At the r²SCAN level, Mg4ScZn7 (P3m1) shows a volume per atom of 17 Å3/atom. According to r²SCAN, AgMg3Zn (Cmcm) has a perceptual lightness L* of 93, a colour parameter a* of 2, a b* of -1 and a CIE 1976 a,b chroma of 2. At the r2SCAN+U level, Co3Fe(PO4)4 (Pm) shows a μ_Fe of 3.97 μ_B. At the r2SCAN+rVV10 level, Cs2Li2S4Si (P-1) shows an effective mass of electrons of 0.59 mₑ. At the r2SCAN + SOC level, C14H22O2 (P21) shows a bandgap (r2SCAN, SOC included) of 4.17 eV. At the r2SCAN+U level, Na3O12S3V (P-1) shows a volume per atom of 12 Å3/atom. Experimentally, Na3O12S3V (R-3) has a volume of 12.47 Å³/atom (293 K, diffraction). According to r2SCAN+rVV10, C13H14N2O2 (P-1) has an electron effective mass at 2° from the a axis of 1.1 mₑ and a conduction-band effective mass at 13° to the b direction of 26 mₑ. According to r²SCAN, AlCMo2 MAX phase (P63/mmc) has a ratio of absorption cross-section to particle volume for a small sphere suspended in water at wavelengths of 400 to 700 nm of 14 μm²/μm³ and a ratio of absorption cross-section to particle volume for a small sphere suspended in water at wavelengths of 700 to 1350 nm of 4.3 μm²/μm³.